DFT results

We ran SOGGA11 on orthorhombic Al₂BP₃ [Imm2] (+2.25% biaxial strain in (001), no Poisson relaxation) and found that its strain energy per atom is 11.95 meV/atom and its mean in-plane stress (negative in compression) is 4.836 GPa.
We ran DFT-LDA on SnGeSeTe [Pm] (remark: doubtful: it includes the strain energy of another functional's geometry) and found that its enthalpy of formation is -0.23 eV atom⁻¹.
We ran DFT (PBEsol) on tetragonal La₂MgO₆Si [I4/m] and found that its static dielectric constant is 25.3.
We ran r²SCAN+D3(BJ) on monoclinic AlGa₂InSe₃Te [Cm] and found that its calculated lowest direct band-gap energy E_dir is 1.141 eV.
Experimentally, AuLaSb (P63/mmc) has a volume of 26.13 Å³/atom (295 K, diffraction). We ran N12 on hexagonal AuLaSb [P6₃mc] (remark: doubtful: it relaxed to a cell whose proportions differ from the given one's by over 8%) and found that its average volume per atom is 25.4 Å³ per atom.
When orthorhombic Al₂In₃P₄Sb [Imm2] is calculated with DFT (PBEsol), the calculated E_gap is 0.50 eV.
We ran RS-DDH on K2Mg2SbBi [P4mm] and found that its calculated lowest direct band-gap energy E_dir is 1.438 eV.
We ran DFT (PBEsol) on trigonal GeSi [P-3m1] and found that its enthalpy of formation is 0.03 eV atom⁻¹.
When rhombohedral BaO₃Si [R-3m] is calculated with rigid-ion Morse (force field), the average volume per atom is 12.3 Å³ per atom.
When cubic CoCuRuTa [F-43m] is calculated with DFT (PBEsol), the enthalpy of formation is -0.06 eV atom⁻¹.
When trigonal Cu₂HfP₂ [P-3m1] is calculated with r²SCAN-L, the density of states within about 0.2 eV of the Fermi energy is 0.107 states/eV per atom.
We ran HSE06 hybrid DFT on PtB [Pnma] and found that its density of states within about 0.2 eV of the Fermi energy is 0.133 states/eV per atom.
When hexagonal Hf₅O₆Zr [P-6] (shear strain of +3% between the [1-100] and [0001] directions) is calculated with HISS (remark: doubtful), the calculated lowest direct band-gap energy E_dir is 0.298 eV.
When orthorhombic Bi₂O₂S [Pnnm] ([001] axis strained uniaxially by +0.5%) is calculated with r2SCAN meta-GGA, the softest optical mode frequency at q = 0 (negative if unstable) is 16.06 cm^-1.
When trigonal AlN₃PSb₃ [P3m1] is calculated with r2SCAN meta-GGA, the density ρ is 5.103 g/cc, the average distance from each atom to its closest neighbor is 2.151 Å, the a-axis length is 3.978 Å, the lattice constant c is 11.04 Å and the mean distance between the Sb site and its first-shell neighbors is 2.313 Å.
We ran BEEF-vdW on cubic Mn₂RuSn [F-43m] ((111) plane strained biaxially by -1%) and found that its average volume per atom is 15.5 Å³ per atom.